[r2SCAN] triclinic MgS2O7 (P-1, #2), Te_S defect (4-fold site), substituted fraction x = 1/8: energy of substitution = 3.35 eV
[r2SCAN] triclinic Mg8Rh2Au (P-1, #2), H_i⁰ defect, 33-atom cell, μi = μi(pure element): formation energy = -0.24 eV
[PBEsol] CoNiGe (Pmc21), (100) surface, 9.4 Å film: magnetic moment per atom = 0.19 μ_B/atom
[HSEsol] hexagonal EuHgPb (P63mc, #186), (10-10) surface, 17.2 Å thin film: vacuum work function = 4.24 eV
[SCAN] Ru2Ge3 (I4/mmm) (remark: doubtful: the run may have ended in a false, metastable or unconverged electronic or spin state): DOS within ~0.4 eV of EF = 0.792 states/eV per atom, maximum local spin moment = 0.001 μ_B
[HISS] TiMnIrZn, slab model of the (110) surface, approx. thickness 8 Å, Ta instead of the outermost Ti (remark: doubtful): vacuum work function = 4.76 eV
[LDA] triclinic ZnBi2F12 (P-1, #2), ultrathin sheet, 1L (remark: doubtful: it includes the strain energy of another functional's geometry): formation energy per atom = -1.89 eV atom⁻¹
[rVV10] Hf2TaSe6 (C2/m): DOS within ~0.2 eV of EF = 0.341 states/eV per atom, Hill-averaged shear modulus GH = 17.72 GPa, polycrystalline Young's modulus (Hill) = 45.78 GPa, Poisson's ratio νH in the Hill approximation = 0.292
[HSE12s] 1T-TaSe2: DOS within ~0.4 eV of EF = 0.411 states/eV per atom
[MS0] kesterite Cu2ZnGeS4, Ir_Zn defect, substituted fraction x = 1/4: M_tot per cell = 3 μ_B, maximum local spin moment = 1.357 μ_B
[HISS] monoclinic Sr2Ag2ZrS5 (C2/m, #12), (0 1 0) surface, 5.8 Å thin film: calculated minimum direct energy gap = 1.330 eV
[r2SCAN] trigonal BeZn2Se2Te (P3m1, #156), (11-20) surface, 9.9 Å thin film: electron affinity (EA) = 3.37 eV
[HSE06] Ge5Si9C2 (Pm), Al substituting for Si (site 4 of 9), 1 in 18 (remark: doubtful: it includes the strain energy of another functional's geometry): energy of substitution = 0.85 eV
[LDA] rhombohedral HgGa4Sb4Te (R3m, #160), (11-20) surface, 8.7 Å thin film: IP = 4.83 eV
[r²SCAN+SOC] monoclinic KTlS (P21/m, #11), Tl_K⁰ defect, 36-atom cell, μi = μi(pure element): formation energy = 1.63 eV
[r2SCAN] tetragonal Ga6AlAs7 (I-4m2, #119): a-axis length = 4.010 Å, cell parameter along the c axis = 39.66 Å
[HSE06] hexagonal Sc2CoAl3 (P63/mmc, #194): DOS within ~0.4 eV of EF = 0.370 states/eV per atom
[r²SCAN+rVV10] tetragonal VMnIr2 (P4/mmm, #123), Va_Ir⁰ defect, 32-atom cell, μi = μi(pure element) (remark: doubtful: it includes the strain energy of another functional's geometry): formation energy = 2.92 eV
[BEEF-vdW] tetragonal LaZnAl2Si (I4mm, #107), Si_Zn⁰ defect, 25-atom cell, μi = μi(pure element) (remark: doubtful: it includes the strain energy of another functional's geometry): formation energy = 0.14 eV
[PET-MAD-S 1.6+D3(BJ) (machine-learned potential)] trigonal In3SeF7 (P3m1, #156) (remark: without LO-TO splitting): top zone-centre optical mode = 464 1/cm
[PBEsol] monoclinic Au7Ag5 (C2/m, #12): formation energy per atom = -0.05 eV atom⁻¹
[AM05] orthorhombic Ag2InGa2Sn3 (C222, #21): DOS within ~0.4 eV of EF = 0.397 states/eV per atom
[PBEsol] MoNiAl10 (R-3), Mn substituting for Ni, 1 in 4: DOS within ~0.4 eV of EF = 0.469 states/eV per atom
[PET-OMat-S (machine-learned potential)] Sr3Al2Sn2 (Immm): V/N = 32.1 Å3/atom [observed: volume = 31.21 Å³/atom (diffraction)]